Simulation summary

r²SCAN predicts that Li2TaNbO6 (Fm-3m) (at 2.5 GPa) has a lattice constant a of 7.835 Å, a mass per unit volume of 5.300 g/cm^3, a mean nearest-neighbour (NN) spacing of 2.120 Å, a minimum first-shell coordination distance d_min of Li of 2.770 Å, a distance from lithium to the furthest atom in its first coordination sphere of 2.770 Å and a relative volume change of -1.157 %.

PBE+D4 predicts that lutetium phosphate (P6222, No. 180) has a directionally averaged hole effective mass (harmonic mean) of 4.039 mₑ.

r²SCAN predicts that HfZrTi2Si4 (Pmm2, No. 25) has an electronic density of states near the Fermi level (within about 0.2 eV) of 0.414 states/eV per atom.

r²SCAN predicts that Zn3Bi (I4/mmm, No. 139) has an electronic density of states near the Fermi level (within about 0.2 eV) of 0.290 states/eV per atom and an avg. Fermi velocity v_F of 13.73 10⁵ m/s.

LDA gives Co2Pd (P-3m1, No. 164) (biaxially strained by +0.75% in the (0001) plane) a strain perpendicular to the (0001) plane of -0.495 %.

PBE predicts that LiCuO (I4/mmm, No. 139) has a volume per atom of 12 Å³/atom. Experiment gives it a volume of 11.50 Å³/atom (diffraction).

r²SCAN gives HfGe2SiO8 (P3, No. 143) a computed direct gap E_g,dir of 4.260 eV.

PET-OMAD-S (machine-learned potential) gives ScInN2 (R-3m) (-2% biaxial strain in the (0001) plane) a strain energy per atom of 12.93 meV atom⁻¹ and a half-trace of the in-plane stress tensor (compression negative) of -8.944 GPa.

PBEsol predicts that CoNiSi (Amm2) has an electronic density of states near the Fermi level (within about 0.2 eV) of 0.877 states/eV per atom, a DOS spin polarization near E_F of -27.19 % and a maximum local spin moment of 0.649 μB.

PBE0@PBE gives Al4AsP3 (P-43m, No. 215) (using the Ga4AsP3 cell parameters) a computed VBM–CBM gap of 2.6 eV.

PET-OMat-S (machine-learned potential) predicts that ScGaN2 (P-3m1, No. 164) has a volume per atom of 11 Å³/atom.

PBEsol gives SrPbZr2O6 (Pmm2, No. 25) (+1% [010] uniaxial strain) a strain energy per atom of 0.824 meV atom⁻¹ and a uniaxial stress (tension positive) of 2.030 GPa.

PBEsol gives Mg6ZnO7 (C2/m, No. 12) (biaxially strained by -0.5% in the (100) plane) a lattice constant a of 9.913 Å, a b lattice parameter of 2.970 Å, a lattice constant c of 8.903 Å, a mass per unit volume of 4.115 g/cm^3, a mean nearest-neighbour (NN) spacing of 2.094 Å and a minimum first-shell coordination distance d_min of Zn of 2.121 Å.

PBEsol gives Nb4VSi (P4/mcc) a ΔE_f of -0.1 eV atom⁻¹.

r2SCAN+rVV10 predicts that Ir3Co7 (P3m1) has a magnetic moment of 1.4 Bohr magnetons per atom.

PET-MAD-S 1.6 (machine-learned potential) predicts that SnSb2S2Te2 (I-4m2, No. 119) has a ΔE_f of -0.1 eV atom⁻¹.